Calculated properties

Compound	Space group	Case	Theory	Cell volume per atom [Å³/atom]	observed
orthorhombic AsCoS	Pmn2₁	-	r2SCAN meta-GGA	15	AsCoS (Pca21): volume 14.49 Å³/atom (diffraction)
tetragonal CuIn₈Zr₂	P4/mmm	NSP calculation	r2SCAN meta-GGA	22	-
Cs2HgO2	I4/mmm	-	r²SCAN+rVV10	27	volume 27.46 Å³/atom (diffraction)
trigonal CaMg₂N₂	P3̄m1	-	r²SCAN+rVV10	13	-
triclinic F₄O₂P₂	P1	-	r²SCAN+D4	15	-
triclinic LiO₅PV	P1	-	r²SCAN+U+rVV10	10	-
monoclinic BBeN₃Si	Cc	-	r2SCAN meta-GGA	7	-
GdScWO6	P321	-	r²SCAN+U	13	-